With vdW-DF-cx, we obtain for MgCu₂GeTe₄ (I-42m) an E_f of -0.15 eV per atom.
Calculations on BeCdZn2Te4 (Cm) with DFT (LDA) (remark: doubtful: it includes the strain energy of another functional's geometry) yield an E_f of -0.33 eV per atom.
Calculations on HfV₃Ru₄ (P4/mmm) with OFR2 yield a mean density of states in a window of roughly ±0.2 eV centred on E_F of 0.986 states/eV per atom, a spin polarization P close to the Fermi level of 49.55 % and a maximum site-projected spin moment of 1.330 Bohr magnetons.
With HISS, we obtain for Ga4C3 (R-3m) (+1.6% biaxial strain in the (0001) plane) a computed minimum direct band gap of 2.660 eV, an elastic strain energy of 8.506 meV per atom and a ⟨σ_∥⟩ (tension positive) of 6.837 GPa.
Calculations on B3As2Bi (P3m1) with DFT-PBEsol yield an E_f of 0.36 eV per atom.
Experiment gives unstrained WSe2 (P63/mmc) a smallest direct gap of 1.62 eV (300 K, piezoreflectance). With DFT (LDA), we obtain for 2H-tungsten diselenide (P6₃/mmc) (+2.25% biaxial strain in the (0001) plane) a computed minimum direct band gap of 1.233 eV.
Calculations on Ag₂HgGeSe₃Te (Cm) (at 1 GPa) with DFT-PBEsol (remark: without LO-TO splitting) yield a maximum zone-center phonon frequency (no LO-TO splitting) of 265 cm^-1.
With DFT-PBEsol, we obtain for MgCuZn₂ (P4/mmm) a directionally averaged resistivity–mean free path product of 9.860 10⁻¹⁶ Ω m², a ρ_0λ within the basal plane of 9.612 10⁻¹⁶ Ω m², a ρλ along the c-axis of 10.39 10⁻¹⁶ Ω m², an isotropic Poisson ratio (VRH) of 0.316, a polycrystalline longitudinal sound velocity of 4.490 km/s and a transverse elastic wave velocity in the polycrystal of 2.329 km/s.
With optB86b-vdW, we obtain for LaO₂ (C2/m) (remark: doubtful: it includes the strain energy of another functional's geometry) an E_f of -3.17 eV per atom.
Calculations on HgGa2S2Se2 (C2) (at 3 GPa) with DFT-r2SCAN yield an atomic volume of 23.0 Å³ per atom.
In the lab, AgIn2 (I4/mcm) shows a volume of 22.17 Å³/atom (diffraction). Calculations on CuAl2-type AgIn₂ with TM yield an atomic volume of 21.6 Å³ per atom.
In the lab, unstrained BaO (rock salt, Fm-3m) shows a density of 6.001 g/cm³ (296 K, X-ray density). Calculations on B8 barium oxide (-2% biaxial strain in the (11-20) plane) with DFT-HSE06 yield an a-axis lattice constant of 3.743 Å, a cell parameter along the c axis of 6.463 Å, a density of 6.372 g cm⁻³, an average nearest-neighbor distance ⟨d_NN⟩ of 2.680 Å, a min. O–1NN distance of 2.680 Å and a longest O–X distance (X = first-shell neighbor) of 2.733 Å.
With HSE12, we obtain for CIN (R3m) a computed E_gap of 6.16 eV.
Calculations on GaAl₃As₃Sb (P3m1) with DFT-r2SCAN yield a m_e* of 0.12 m0.
With SCAN, we obtain for Al₄NPAs₂ (P-4m2) an atomic volume of 18.3 Å³ per atom.
Calculations on Zn₅S₃Te₂ (C2) with DFT-HSE06 yield a computed E_gap of 2.56 eV.
Calculations on YBS3 (C2/m) (+2.25% biaxial strain in the (001) plane, other dimensions held) with PET-OMAD-S (machine-learned potential) yield an elastic strain energy of 10.15 meV per atom and a ⟨σ_∥⟩ (tension positive) of 3.801 GPa.
Calculations on Hf₂Ag (I4/mmm) (on the lattice of Ti2Ag) with DFT-PBEsol yield a ρ_0λ within the basal plane of 10.80 10⁻¹⁶ Ω m² and a ρλ along the c-axis of 9.823 10⁻¹⁶ Ω m².
Experimentally, GaSe (ε, P-6m2) has a smallest direct gap of 2.03 eV (single crystal, 300 K, from excitonic lineshape fit to absorption edge, E perpendicular to c, optical absorption). Calculations on γ′-GaSe (R-3m) with PBEsol+D3 yield a computed minimum direct band gap of 0.636 eV.
With DFT-HSE06, we obtain for PbZnSn₂Se₄ (Pmmm) a computed E_gap of 0.00 eV.
With DFT-HSE06, we obtain for Sc₆RhP₂ (P-62m) a compression modulus of 96 GPa.
Calculations on InAl₄P₄As (R3m) (+2% uniaxial strain along [1-100]) with DFT-r2SCAN yield an a-axis lattice constant of 4.013 Å, a cell parameter along the c axis of 48.40 Å, a density of 3.152 g cm⁻³, an average nearest-neighbor distance ⟨d_NN⟩ of 2.397 Å, a min. In–1NN distance of 2.496 Å and a longest In–X distance (X = first-shell neighbor) of 2.556 Å.
Calculations on BeZn₂Te₃ (P3m1) (at 1.5 GPa) with r2SCAN+SOC yield a computed minimum direct band gap of 2.122 eV.
With DFT-HSE06, we obtain for Rb₂Ca₂AsSb (P4mm) an a-axis lattice constant of 5.269 Å, a cell parameter along the c axis of 8.283 Å, a density of 3.233 g cm⁻³ and an average nearest-neighbor distance ⟨d_NN⟩ of 3.240 Å.
Calculations on HfTaV4 (F-43m) with DFT-r2SCAN yield an atomic volume of 15.5 Å³ per atom.
With PET-OMat-S (machine-learned potential), we obtain for HgCdSn2Sb4 (I-4) an elastic tensor component C44 of 18.80 GPa, an isotropic Poisson ratio (VRH) of 0.349, a polycrystalline longitudinal sound velocity of 3.015 km/s, a transverse elastic wave velocity in the polycrystal of 1.451 km/s and a Debye temperature from elastic wave velocities of 146.6 K.
With DFT-r2SCAN, we obtain for LaYBi2 (R-3m) (+1% biaxial strain in the (10-10) plane, other dimensions held) (remark: without LO-TO splitting) a maximum zone-center phonon frequency (no LO-TO splitting) of 155 cm^-1.
Calculations on WPtAl₂ (P4/mmm) with DFT-PBEsol yield a lowest zone-center optical phonon frequency (negative if imaginary) of 87.59 cm^-1.
With DFT-PBEsol, we obtain for Zn2Ga3InO8 (R-3m) an E_f of -1.76 eV per atom.
Calculations on CoNi₃Ga₄Ge₄ (I-42m) (-1.2% uniaxial strain along [110]) with TASK yield a mean density of states in a window of roughly ±0.4 eV centred on E_F of 0.432 states/eV per atom.
With DFT-HSE06, we obtain for Cu₂CrO₂ (P-3m1) (remark: not the ground state) a magnetic moment per atom of 0.60 μB per atom.
Calculations on AgPt₂Si (C2/m) with MACE-MPA-0 (machine-learned potential) yield a lowest zone-center optical phonon frequency (negative if imaginary) of 51.27 cm^-1.